Simulation summary

Calculations on ThScMnO₅ (space group P-1) with r2SCAN+U yield a formation energy of -3.4 eV/atom.
With r2SCAN, we obtain for ZnCo₂Ti (space group I4/mmm) a formation energy of -0.3 eV/atom.
Calculations on Heusler MnCo₂Si with r2SCAN yield a net magnetic moment of 1.2 μB/atom. Measurements on it find a saturation moment per atom of 1.242 μB (L2_1 Heusler, 5 K, SQUID magnetometry).
Calculations on GeNb₂O₅ (space group P2₁/c) with r2SCAN yield a density of 5.40 g/cm³, an energy above competing phases of 130 meV/atom and a cohesive energy of 6.27 eV/atom.
Calculations on titanium dioxide (space group Pn-3m) with r2SCAN yield a density of 3.55 g/cm³, an energy above competing phases of 222 meV/atom and a cohesive energy of 6.56 eV/atom. Experiment gives TiO2 (phase not stated) a density of 4.2 g/cm³ (300 K) and a cohesive energy of 435 kcal/mol.
With r2SCAN, we obtain for VTi₂Sr₃N₆ (space group P4/nmm) a net magnetic moment of 0.0 μB/atom.
Calculations on Al₂Fe₂Mn₆Nb₂TaZr₂ (space group I-4) (double counting: fixed, bands: r2scan, kelvin: 600) with r2SCAN+DMFT at 600 K with a fixed double counting, paramagnetic yield a paramagnet's gap by DMFT of 0.0 eV and a largest instantaneous local moment along one axis by DMFT of 2.25 μB.
With r2SCAN, we obtain for WNa₄Se₄S (space group P2₁2₁2₁) a density of 3.80 g/cm³, an energy above competing phases of 47 meV/atom and a cohesive energy of 3.49 eV/atom.